formula	space group	system	theory	remark	result	experimental value
Cs$_{2}$SbCl$_{6}$	I4$_{1}$/amd, no. 141	(100) biaxial strain, ε = -1.5%	MACE-MPA-0 (machine-learned potential)	-	E(ε) − E(0) 0.709 meV atom⁻¹; mean in-plane normal stress in the tension-positive convention -0.207 GPa	-
TaNb2C3	R32	+3% uniaxial strain along [0001], other dimensions held	PET-MAD-S 1.6 (machine-learned potential)	without LO-TO splitting	maximum zone-center phonon frequency (no LO-TO splitting) 485 cm⁻¹	-
ordered Sn$_{0.5}$Si$_{0.5}$O$_{2}$	Cmmm, no. 65	-	GW (G0W0@LDA)	-	computed direct gap E$_{g}$,dir 3.841 eV	-
MnCo	P$\bar{6}$m2, no. 187	-	SevenNet-l3i5 (machine-learned potential)	-	formation energy -0.07 eV/atom	-
PdPtSn$_{8}$	C222, no. 21	[100] axis strained uniaxially by +3%	PBE	-	longitudinal stress in uniaxial tension (+) or compression (−) 2.130 GPa	-
YSeH	P-6m2	+1.5% biaxial strain in the (0001) plane	PBE	-	unit cell dimension a 3.901 Å; unit cell dimension c 3.895 Å; density 5.462 g/cm³; average nearest-neighbor distance 2.494 Å; d$_{min}$(Y–first shell) 2.252 Å; longest Y bond length in the first coordination shell 2.252 Å	unstrained YSeH (P-6m2): a = 3.833 Å
δ-molybdenum mononitride	P6$_{3}$mc, no. 186	[0001] axis strained uniaxially by +1%	PBE	doubtful	E(ε) − E(0) 1.739 meV atom⁻¹	-
V2AlC MAX phase	P63/mmc	-1.2% uniaxial strain along [11-20]	r2SCAN	-	average volume per atom 11.7 Å³/atom	-
Mo$_{2}$Ru$_{3}$Co	Cm, no. 8	[010] axis strained uniaxially by +0.8%	SevenNet-l3i5 (machine-learned potential)	-	E(ε) − E(0) 0.460 meV atom⁻¹; longitudinal stress in uniaxial tension (+) or compression (−) 1.257 GPa	-
Hf$_{2}$ZrS$_{3}$Se$_{3}$	-	nanosheet, uniaxially strained by +0.5% along a shortest lattice vector	PBEsol	-	in-plane transverse strain -0.096 %	-
HfZrCN	P4/mmm, no. 123	-	PBEsol	-	bulk modulus B$_{0}$ 264 GPa	-
PtSSe	P3m1, no. 156	P3m1-ordered, unlike-pair fraction 20%	LDA	doubtful: it includes the strain energy of another functional's geometry	E − E(P3m1 order, 60% unlike pairs) 2.730 meV atom⁻¹	-